DFT results

r2SCAN meta-GGA gives rhombohedral La2NiAl [#160] a V/N of 24 Å³/atom.

r2SCAN meta-GGA predicts that orthorhombic NiPd3Zn2 [#65] has a V/N of 14 Å³/atom.

r2SCAN meta-GGA predicts that orthorhombic AgIn(SeO3)2 [#62] has a V/N of 15 Å³/atom.

r2SCAN meta-GGA gives cubic ZrCoNiZn [#216] a V/N of 14 Å³/atom.

r2SCAN meta-GGA gives LiYPb2 [P4/mmm] a V/N of 25 Å³/atom.

Experimentally, MoTe2 (P63/mmc) has a volume of 24.96 Å³/atom (diffraction). r²SCAN+rVV10 predicts that monoclinic MoTe2 (molybdenum(IV) telluride) [#12] has a V/N of 26 Å³/atom.

r2SCAN meta-GGA predicts that monoclinic MgAg6Zn2 [#15] has a V/N of 17 Å³/atom.

r2SCAN meta-GGA gives tetragonal Ca4ScAg5 [#123] a V/N of 24 Å³/atom.

r2SCAN meta-GGA gives tetragonal ThIr2Si2 [#129] a V/N of 17 Å³/atom.

r2SCAN meta-GGA gives hexagonal La2Mg6Ag3 [#189] a V/N of 25 Å³/atom.

r2SCAN meta-GGA gives rhombohedral Ca3Ni2Al7 [#166] a V/N of 19 Å³/atom.

r2SCAN meta-GGA predicts that orthorhombic Ti5Cu [#65] has a V/N of 16 Å³/atom.

r2SCAN meta-GGA predicts that orthorhombic ordered Hf0.5Ti0.5Ge2 [#38] has a V/N of 17 Å³/atom.

r2SCAN meta-GGA gives monoclinic LaNiIr [#12] a V/N of 19 Å³/atom.

r2SCAN meta-GGA gives orthorhombic ordered CaMg2.5Zn2.5 [#47] a V/N of 21 Å³/atom.

r²SCAN+rVV10 gives RbLiYCl5 [C2/c] a V/N of 29 Å³/atom.

r²SCAN+rVV10 gives RbBr·H2O [Pmma] a V/N of 22 Å³/atom.

r2SCAN meta-GGA predicts that Nb5Si2P [I4/mcm] has a V/N of 16 Å³/atom.

r2SCAN meta-GGA predicts that cubic MgZn4In [#216] has a V/N of 17 Å³/atom.

r2SCAN meta-GGA gives orthorhombic Ni2SnAs [#59] a V/N of 15 Å³/atom.

r²SCAN+rVV10 gives rhombohedral ordered K0.5Li0.5HgBr3 [#148] a V/N of 31 Å³/atom.

r²SCAN+U predicts that RbBaCrF6 [Imma] has a V/N of 18 Å³/atom.

r2SCAN meta-GGA predicts that monoclinic Ca2IrGa2 [#12] has a V/N of 22 Å³/atom.

r2SCAN meta-GGA predicts that hexagonal Mg3Rh2PdIn3 [#189] has a V/N of 18 Å³/atom.

r²SCAN+U predicts that rhombohedral Ba2PuHfO6 [#148] has a V/N of 16 Å³/atom.

r2SCAN meta-GGA gives cubic La12Ni6Sn [#204] a V/N of 28 Å³/atom.

r2SCAN meta-GGA predicts that orthorhombic BaYCuSi3 [#69] has a V/N of 22 Å³/atom.

As measured, C9H10ClNO2 (P-1) has a volume of 9.97 Å³/atom (120 K, diffraction). r²SCAN+rVV10 predicts that triclinic C9H10ClNO2 [#2] has a V/N of 10 Å³/atom.

r2SCAN meta-GGA gives tetragonal Ta4ZnGe [#124] a V/N of 17 Å³/atom.

r2SCAN meta-GGA gives monoclinic Y4AsPS2 [#10] a V/N of 23 Å³/atom.

r2SCAN meta-GGA gives BaAgAlGe2 [I-4m2] a V/N of 23 Å³/atom.

r2SCAN meta-GGA predicts that hexagonal La12Fe5C15 [#189] has a V/N of 18 Å³/atom.